{"compound": "calcite-type ScBO₃", "system": "at p = 3 GPa", "expt.": "ScBO3 (R-3c) at ambient pressure: volume = 9.93 Å³/atom (diffraction)", "method": "PBE", "volume [Å³/atom]": 10}
{"compound": "ordered Sn₀.₂₅Ge₀.₇₅Se", "space_group": "Cm, #8", "method": "PBEsol", "volume [Å³/atom]": 23}
{"compound": "ordered CuIn₀.₅Al₀.₅O₂", "space_group": "Imm2, #44", "system": "under biaxial strain of +0.5% in the (100) plane", "method": "PBE", "volume [Å³/atom]": 12}
{"compound": "CdI2-type SnSe₂", "expt.": "volume = 25.64 Å³/atom (diffraction)", "method": "PBE+D3(BJ)", "volume [Å³/atom]": 26}
{"compound": "YInZr2N4", "space_group": "Cmmm", "method": "PET-OMat-S (machine-learned potential)", "volume [Å³/atom]": 13}
{"compound": "GaAlO₃", "space_group": "Pm3̄m, #221", "method": "PBE", "volume [Å³/atom]": 10}
{"compound": "Ga₇As₆Sb", "space_group": "I4̄m2, #119", "system": "under biaxial strain of +1.6% in the (001) plane", "method": "PBEsol", "volume [Å³/atom]": 24}
{"compound": "AuFe", "space_group": "R3̄m, #166", "method": "EAM (force field)", "volume [Å³/atom]": 14}
{"compound": "Na₃AsP₂H₁₈", "space_group": "P3̄m1, #164", "system": "under biaxial strain of +1.5% in the (101̄0) plane", "method": "PET-MAD-S 1.6 (machine-learned potential)", "volume [Å³/atom]": 9}
{"compound": "RbBaInP₂", "space_group": "P4̄m2, #115", "method": "PBE", "volume [Å³/atom]": 41}
{"compound": "O3-type NaCoO₂", "method": "MACE-MPA-0 (machine-learned potential)", "volume [Å³/atom]": 10}
{"compound": "ordered Mg₀.₂₅Zn₀.₇₅S", "space_group": "Pmm2, #25", "system": "under biaxial strain of +2% in the (001) plane", "method": "LDA", "volume [Å³/atom]": 20}
{"compound": "LiW₂O₆", "space_group": "Fm3̄m, #225", "method": "PET-OMAD-S (machine-learned potential)", "volume [Å³/atom]": 13}
{"compound": "rutile TiO₂", "space_group": "P4₂/mnm, #136", "system": "under biaxial strain of +2.4% in the (001) plane", "expt.": "unstrained TiO2 (P42/mnm): volume = 10.40 Å³/atom (diffraction)", "method": "Buckingham (force field)", "volume [Å³/atom]": 10}
{"compound": "Sc₄YN₅", "space_group": "C2/m, #12", "method": "LDA", "volume [Å³/atom]": 12}
{"compound": "MnNiSe2", "space_group": "R-3m", "method": "PBEsol", "remark": "doubtful", "volume [Å³/atom]": 16}
{"compound": "Mn₂CuAuIn₈", "space_group": "P422, #89", "system": "+1% axial strain in the [110] direction", "method": "PBE", "volume [Å³/atom]": 21}
{"compound": "Ag3Cu4Al5", "space_group": "Cmm2", "method": "PET-OMat-S (machine-learned potential)", "volume [Å³/atom]": 15}
{"compound": "ZrNbC₂", "space_group": "R3̄m, #166", "method": "PBE", "volume [Å³/atom]": 12}
{"compound": "rhombohedral boron subnitride B₁₃N₂", "system": "at p = 4 GPa", "expt.": "B13N2 (R-3m) at ambient pressure: volume = 7.00 Å³/atom (297 K, diffraction)", "method": "PET-MAD-S 1.6 (machine-learned potential)", "volume [Å³/atom]": 7}
{"compound": "wurtzite MgO", "space_group": "P63mc", "expt.": "MgO (Fm-3m): volume = 9.35 Å³/atom (300 K, diffraction)", "method": "PBE", "volume [Å³/atom]": 12}
{"compound": "2H-CuAlO2", "space_group": "P63/mmc", "system": "at 12 GPa", "expt.": "CuAlO2 (P63/mmc) at ambient pressure: volume = 9.99 Å³/atom (diffraction)", "method": "LDA", "volume [Å³/atom]": 9}
{"compound": "PdSi", "space_group": "P2₁3, #198", "expt.": "PdSi (Pnma): volume = 14.51 Å³/atom (diffraction)", "method": "MACE-MPA-0 (machine-learned potential)", "volume [Å³/atom]": 14}
{"compound": "ZrSi₅Ge₆", "space_group": "P3m1, #156", "method": "PET-MAD-S 1.6 (machine-learned potential)", "volume [Å³/atom]": 22}